rhombohedral V2O3 was studied in HSEsol, where its volume equals 9.8 Å³/atom. Experiment gives it a volume of 9.86 Å³/atom (diffraction).
Within DFT-LDA, cesium manganese bromide (CsMnBr3) (space group P6_3/mmc, no. 194) is found to have a spin moment of Mn of 4.17 μB. In the lab, it shows an ordered moment of 3.3 μB (for Mn, extrapolated to 0 K, by neutron scattering).
Within HSE06, corrected for spin-orbit coupling, Pb2(VO)3(SeO3)5 (space group Pnma, no. 62) is found to have a theoretical band gap of 3.95 eV. In the lab, Pb2(VO)3(SeO3)5 (orthorhombic) shows a band gap of 3.14 eV.
Within HSE06, corrected for spin-orbit coupling, orthorhombic CsPbBr3 is found to have an energy of formation of -1.36 eV/atom.
Eu (space group Im-3m, no. 229) was studied in optB88-vdW, where its volume equals 39.2 Å³/atom.
Within B3LYP, orthorhombic OsB2 (space group Pmmn, no. 59) is found to have a bulk modulus of 307 GPa. Experimentally, it has a bulk modulus of 365 GPa.
CdSiP2 (space group I-42d, no. 122) was studied in PBE0 (remark: the highest polar mode's), where its TO phonon at Γ equals 492 cm⁻¹.
Within r2SCAN+D4, skutterudite EuOs4Sb12 is found to have a lattice constant a of 9.340 Å. In the lab, it shows a = 9.319 Å (filled skutterudite).
L12 CoPt3 was studied in r²SCAN, where its net moment equals 0.77 μB/atom. Experimentally, it has a saturation moment per atom of 0.7 μB.
Within r2SCAN+D3, skutterudite RhAs3 is found to have an energy of formation of -0.51 eV/atom.
RbTbSe2 (space group R-3m) (on the r2SCAN+rVV10 structure) was studied in TASK (remark: 4f levels left out), where its theoretical band gap equals 3.26 eV.
Within HSE, GdAlO3 perovskite (space group Pnma, no. 62) is found to have a spin moment of Gd of 6.88 μB. In the lab, it shows an ordered moment of 6.1 μB (for Gd, below 0.83 of the Néel temperature, neutron diffraction).